compound & symmetry & case & measured & theory & remark & V/N [Å^3/atom] \\
\hline
Cd$_4$ZnSTe$_4$ & R3m & - & - & Stillinger-Weber (force field) & - & 31 \\
Mn$_3$Ir & Pm$\bar{3}$m & - & - & PET-OMat-S (machine-learned potential) & - & 13 \\
Cu$_3$AlS$_4$ & I$\bar{4}$2m & +0.75% strain applied along the [001] axis & - & DFT (r2SCAN) & - & 18 \\
GaBNAs & P$\bar{6}$m2 & at 1 GPa & - & MACE-MPA-0+D3(BJ) (machine-learned potential) & doubtful: it relaxed to a cell whose proportions differ from the given one's by over 8% & 15 \\
WMoSn & I4/mmm & at 3 GPa & - & SevenNet-0 (machine-learned potential) & doubtful: it relaxed to a cell whose proportions differ from the given one's by over 8% & 19 \\
strontium hafnate (SrHfO$_3$) & R$\bar{3}$c & - & - & DFT-LDA & - & 13 \\
CaCo$_2$Ge$_2$ & I4/mmm & - & - & DFT (PBEsol) & - & 16 \\
Ni$_2$AgGa$_2$ & P$\bar{3}$m1 & - & - & DFT-LDA & - & 14 \\
ZrTiCo$_2$Cu$_2$In$_2$ & P$\bar{4}$m2 & under biaxial strain of -0.8% in the (110) plane & - & r2SCAN+SOC & - & 15 \\
B3N2P & C222 & - & - & DFT (r2SCAN) & - & 8 \\
SrCuO$_6$I & P312 & +1.5% strain applied along the [1$\bar{1}$00] axis & - & AM05 & doubtful & 14 \\
TaPt & Pmma & - & - & PET-OMAD-S (machine-learned potential) & - & 16 \\
BaGa$_2$Si$_2$ & P$\bar{3}$m1 & - & - & DFT (PBEsol) & - & 23 \\
Ti$_2$Ru & I4/mmm & - & - & DFT (r2SCAN) & - & 15 \\
Ga$_4$SbAs$_3$ & P$\bar{4}$3m & - & - & DFT (r2SCAN) & - & 24 \\
Pt$_2$CuAl & Fm$\bar{3}$m & - & - & DFT (r2SCAN) & - & 14 \\
NbRu$_2$Cu & Fm$\bar{3}$m & - & - & AM05+SOC & - & 14 \\
Co2NiCu3Sn6 & R-3 & at 12 GPa & - & N12 & - & 16 \\
HfScRh$_2$Cu$_2$Si$_4$ & C222 & - & - & PET-MAD-S 1.6 (machine-learned potential) & - & 15 \\
Hf3TiCN3 & P4/mmm & - & - & DFT (r2SCAN) & - & 11 \\
InAl$_3$Sb$_4$ & Amm2 & - & - & vdW-DF-cx & - & 31 \\
Sr$_2$PdLiN & P4/mmm & - & - & DFT-LDA & - & 20 \\
Ni$_3$Sb & Pm$\bar{3}$m & - & Ni3Sb (Pmmn): volume 13.02 Å³/atom (diffraction) & DFT (PBEsol) & - & 12 \\
AgZn$_2$InO$_4$ & I$\bar{4}$2m & - & - & hybrid DFT (HSE06) & - & 14 \\